{"compound": "cubic VRuSi", "space_group": "#216", "method": "PET-OMAD-S (machine-learned potential)", "remark": "without LO-TO splitting", "highest Γ-point phonon frequency [cm^-1]": 307}
{"compound": "trigonal ordered ZnS₀.₅Se₀.₅", "space_group": "#156", "system": "-1% biaxial strain in the (0001) plane", "method": "rSCAN", "theoretical minimum direct band gap [eV]": 2.136}
{"compound": "orthorhombic CaGe", "space_group": "#63", "method": "PW91", "remark": "doubtful", "average Fermi velocity [10⁵ m/s]": 3.840}
{"compound": "rhombohedral PbHgO₂", "space_group": "#166", "method": "PBEsol", "isotropic shear modulus μ (Hill approximation) [GPa]": 10.80, "VRH Young's modulus [GPa]": 30.59, "elastic constant C11 [GPa]": 64.12, "elastic constant C12 [GPa]": 38.01, "elastic constant C13 [GPa]": 64.43}
{"compound": "Cs₂AgSbCl₆ double perovskite", "space_group": "#225", "system": "at 4 GPa", "method": "MS2", "theoretical energy band gap [eV]": 1.21}
{"compound": "tetragonal NiCoSi₂", "space_group": "#123", "method": "PBEsol", "remark": "without LO-TO splitting", "highest Γ-point phonon frequency [cm^-1]": 394}
{"compound": "monoclinic CuAl₅", "space_group": "#10", "method": "PBEsol", "frequency of the lowest Γ-point optical mode (negative values denote imaginary frequencies) [cm^-1]": 70.41}
{"compound": "body-centered cubic V", "method": "PBEsol", "density of states within about 0.2 eV of the Fermi energy [states/eV per atom]": 1.714, "average Fermi velocity [10⁵ m/s]": 4.092}
{"compound": "CaAs2O6", "space_group": "P-31m", "method": "WC", "remark": "doubtful: it includes the strain energy of another functional's geometry", "E_f [eV/atom]": -1.81}
{"compound": "tetragonal Ge₂SiC", "space_group": "#115", "system": "-2% uniaxial strain along [001]", "method": "PBE+D3", "average volume per atom [Å^3/atom]": 16.6}
{"compound": "trigonal Pb₃Se₂Te", "space_group": "#164", "method": "r2SCAN", "average volume per atom [Å^3/atom]": 31.0}
{"compound": "rock-salt SrTe", "space_group": "Fm-3m", "method": "GW (G0W0@PBE)", "theoretical minimum direct band gap [eV]": 3.550, "measured": "smallest direct gap 3.6 eV (optical spectroscopy)"}
{"compound": "chalcopyrite AgGaTe₂", "method": "PBEsol", "elastic constant C44 [GPa]": 24.37, "isotropic Poisson ratio (VRH)": 0.336, "longitudinal sound speed in the polycrystalline material [km s⁻¹]": 3.489, "polycrystalline shear wave velocity [km s⁻¹]": 1.734, "ΘD (elastic) [K]": 186.8, "measured": "longitudinal speed of sound 2.99 km/s, Debye temperature 212 K (chalcopyrite)"}
{"compound": "hcp Hf", "space_group": "P63/mmc", "system": "+4.5% shear strain between [1-100] and [11-20]", "method": "PBEsol", "frequency of the lowest Γ-point optical mode (negative values denote imaginary frequencies) [cm^-1]": 75.91, "total EPC strength λ": 0.500, "electron mean free path at 300 K [nm]": 4.300, "measured": "unstrained Hf (P63/mmc): electron–phonon coupling constant 0.34 (empirical, from tunnelling, Tc and specific heat)"}
{"compound": "trigonal YScGaN₃", "space_group": "#156", "system": "-1.5% biaxial strain in the (0001) plane", "method": "LDA", "hole effective mass mh* harmonically averaged over directions [m0]": 0.593}
{"compound": "tetragonal NbRuN", "space_group": "#129", "method": "PBEsol", "frequency of the lowest Γ-point optical mode (negative values denote imaginary frequencies) [cm^-1]": 96.95}